Crystal	Space group	Case	observed	Method	Remark	net magnetic moment μ [Bohr magnetons per atom]
TiNbPb2O6	P4/mmm, No. 123	-	-	HSEsol	-	0.06
Ni2Pt3Mn5	P4/mmm, No. 123	-	-	DFT (PBE)	-	2.14
EuBaHfTiO6	F-43m	-	-	DFT (PBE)	-	0.70
Ni9Fe2Mn	P-3m1, No. 164	(0001)-plane biaxial strain: -3%	-	DFT (PBE)	-	1.17
Ga2Pd2Ce	P4/nmm, No. 129	(110)-plane biaxial strain: +1.5%	-	DFT (r2SCAN)	-	0.18
AgCo	P-6m2, No. 187	-3% strain applied along the [11-20] axis	-	PW91	-	0.86
Co4TiNb	F-43m, No. 216	-	-	AM05	-	0.00
PtFe	Pm-3m	on the lattice of CoFe	unstrained PtFe (L1_0, P4/mmm): saturation moment per atom 1.7 μB (approximate value, magnetometry)	DFT-LDA	-	0.99
BiFeSrPbO6	F-43m, No. 216	-	-	DFT (r2SCAN)	not the ground state	0.30
Fe2BiScO6	R3, No. 146	P = 3 GPa	-	DFT (PBEsol)	-	0.00
GaCr3P	Pm-3m, No. 221	-	-	DFT (PBEsol)	-	1.22
ZnNiO2	R-3m, No. 166	-	-	rev-vdW-DF2	-	0.41
pyrolusite (manganese dioxide)	-	-	-	hybrid DFT (HSE06)	-	0.00
PtCo3Fe4	Cmmm, No. 65	+2% strain applied along the [010] axis	-	DFT (PBEsol)	-	2.05
Pt3Fe	P4/mmm, No. 123	P = 4.5 GPa	Pt3Fe (disordered fcc, Fm-3m) at ambient pressure: saturation moment per atom 1 μB (disordered by cold working, low temperature)	DFT (PBEsol)	-	0.00
Al3FeLi4O8	R-3m, No. 166	-	-	DFT (r2SCAN)	-	0.31
Fe2CsF5	C2/c, No. 15	-	-	PBE+U	-	0.00
Co2FeMn	P2/m, No. 10	(010) plane strained biaxially by +2.4%, remaining dimensions unchanged	-	DFT (PBEsol)	-	2.13
CrCd2Ge2	Imm2, No. 44	cell parameters taken from Hg2CrGe2	-	DFT (PBEsol)	-	0.74
Fe2MnCu3O6	P-1, No. 2	-	-	DFT (r2SCAN)	-	0.00
magnetite (Fe3O4)	Fd-3m	+1.6% biaxial strain in the (001) plane	unstrained Fe3O4 (spinel, Fd-3m): saturation moment per atom 0.6 μB (from saturation magnetisation)	DFT (r2SCAN)	-	0.57
ZnMnTe2	Cm, No. 8	(010)-plane biaxial strain: -0.75%	-	rev-vdW-DF2+U	-	0.00
cobalt	Im-3m, No. 229	-	saturation moment per atom 1.41 μB (bcc)	DFT (PBEsol)	-	1.72
PtFeMn	Fmm2, No. 42	-4.5% strain applied along the [001] axis	-	DFT (PBE)	-	0.00
Fe2CoNiB4	Pm	-	-	DFT (PBEsol)	-	0.13
FePdNi2	Pmm2	-	-	DFT (PBEsol)	-	1.15
Li6NiCl8	Fm-3m	-	-	DFT (PBE)	-	0.13
Ge2WCrTe6	-	sheet, +1.2% biaxial strain in its plane	-	DFT (PBEsol)	doubtful	0.49
NiPdCo2	R-3m, No. 166	(0001)-plane biaxial strain: -3%	-	DFT (PBEsol)	-	1.03
V3CrP3	C2/m	-	-	DFT (PBE)	-	0.00
Pb3V	Pm-3n, No. 223	-	-	r2SCAN+rVV10	-	0.84
holmium diboride	P6/mmm, No. 191	-	saturation moment per atom 3.003 μB (single crystal, 2 K, SQUID magnetization at 5 T along the easy axis)	PBE+U	-	1.36